DFT results

Q: What does DFT-r2SCAN give for orthorhombic In5S3Sb3 (Pmm2)?
A: The calculated direct band gap is 0.168 eV.

Task: estimate the DFT-r2SCAN result for monoclinic Hf2Ni2Zn3 (C2/m).
Answer: a 8.849 Å, lattice parameter b 4.042 Å, unit-cell parameter c 6.224 Å, ρ 10.72 g cm⁻³, mean nearest-neighbor separation 2.489 Å and conventional-cell β 111.1 degrees

Q: What does DFT-PBEsol give for orthorhombic CaCuRbS2 (Cmme)?
A: The lowest optical-branch frequency at the BZ center (negative for an imaginary mode) is -37.40 cm-1, the ε∞ (isotropic average) is 4.142 and the zero-frequency electronic refractive index (directional average) is 2.035.

Task: estimate the r²SCAN+D3(BJ) result for 3R-TaS2 (R3m) (+1% biaxial strain in the (0001) plane).
Answer: density of states within about 0.2 eV of the Fermi energy 0.774 states/eV per atom, mean carrier speed at the Fermi energy 2.595 10⁵ m/s, strain energy per atom 3.275 meV per atom and ⟨σ∥⟩ (tension positive) 2.703 GPa

Q: What does MACE-MPA-0 (machine-learned potential) give for Zn6InO8 (Fm-3m)?
A: The average volume per atom is 14 Å³/atom.

Task: estimate the DFT-PBEsol result for RhCoAl2 (P4/mmm) (P4/mmm order with 67% unlike pairs).
Answer: density of states within about 0.4 eV of the Fermi energy 0.394 states/eV per atom, spin polarization ratio near the Fermi energy 4.69 %, maximum site-projected spin moment 0.182 μB and E − E(Fm-3m ordering) -2.283 meV per atom

Task: estimate the PET-MAD-S 1.6 (machine-learned potential) result for tetragonal AgAsSr (I4_1md).
Answer: lowest optical-branch frequency at the BZ center (negative for an imaginary mode) 53.16 cm-1

Q: What does v2-sregTM give for tetragonal CrFePt6 (P4/mmm) (-1.6% (110) biaxial strain)?
A: The density of states within about 0.2 eV of the Fermi energy is 1.044 states/eV per atom, the spin polarization ratio near the Fermi energy is 27.82 % and the maximum site-projected spin moment is 3.338 μB.

Q: What does DFT-HSE06 give for tetragonal AlB4N5 (I-4) (uniaxially strained by -1.5% along [001])?
A: The calculated VBM–CBM gap is 5.3 eV.

Task: estimate the DFT-HSE06 result for cubic PoSn (F-43m).
Answer: formation enthalpy 0.1 eV atom⁻¹

Task: estimate the DFT (LDA) result for SrSb2O4 (R-3m).
Answer: average volume per atom 17 Å³/atom

Q: What does MS0 give for GdSn3 (P4/mmm) (-1.5% uniaxial strain along [110], other dimensions held)?
A: The total magnetic moment per atom is 0.0 Bohr magnetons per atom.

Task: estimate the DFT (LDA) result for tetragonal germanium disulfide (GeS2) (P4_2/nmc) (4 GPa).
Answer: conduction-band effective mass 0.20 m0

Q: What does DFT-HSE06 give for tetragonal strontium aluminum tantalate (Sr2AlTaO6) (P4/mmm) (P4/mmm atomic arrangement with 33% mixed pairs)?
A: The median of the optical transition energies is 11.11 eV and the E − E(Fm-3m ordering) is 55.53 meV per atom.

Task: estimate the PBEsol+D3(BJ) result for InS (P63/mmc) (at 8 GPa).
Answer: hole eff. mass (directional harmonic avg.) 0.288 m0

Task: estimate the MACE-MPA-0 (machine-learned potential) result for tetragonal Fe5Mn3 (I4/mmm).
Answer: formation enthalpy 0.1 eV atom⁻¹

Q: What does PET-OMAD-S (machine-learned potential) give for Pb3HgSe4 (P4/mmm)?
A: The Hill shear modulus is 20.51 GPa, the E_VRH is 54.25 GPa, the c11 is 76.22 GPa, the c12 is 50.52 GPa, the c13 is 24.82 GPa and the c33 is 106.2 GPa.

Task: estimate the r²SCAN+rVV10 result for cubic Li3NaNb4O12 (Im-3m) (remark: doubtful).
Answer: hole eff. mass (directional harmonic avg.) 1.580 m0

Task: estimate the DFT-r2SCAN result for orthorhombic cesium lead bromide (Pnma) (uniaxially strained by -0.8% along [010]).
Answer: average volume per atom 38 Å³/atom
In the lab, unstrained CsPbBr3 (Pnma) shows a volume of 39.83 Å³/atom (diffraction).

Q: What does DFT-HSE06 give for orthorhombic manganese dioxide (MnO2) (Pnnm)?
A: The total magnetic moment per atom is 0.0 Bohr magnetons per atom.

Q: What does WC give for trigonal silver gallium sulfide (AgGaS2) (P3m1) (keeping the AgAlS2 lattice)?
A: The calculated direct band gap is 1.099 eV.
Experimentally, unstrained AgGaS2 (I-42d) has a band gap of 2.64 eV (optical absorption edge).

Task: estimate the DFT-HSE06 result for Ga4Al3NAs6 (R3m) (on the lattice of Ga4Al3NP6).
Answer: calculated direct band gap 0.689 eV

Task: estimate the DFT-r2SCAN result for cubic AsLiNi (F-43m).
Answer: density of states within about 0.2 eV of the Fermi energy 0.560 states/eV per atom, mean carrier speed at the Fermi energy 6.637 10⁵ m/s, Hill shear modulus 33.89 GPa, E_VRH 90.99 GPa, c11 137.9 GPa and c12 75.55 GPa

Q: What does DFT-r2SCAN give for rhombohedral Mg2Se2Te5Zn5 (R3m)?
A: The formation enthalpy is -0.8 eV atom⁻¹.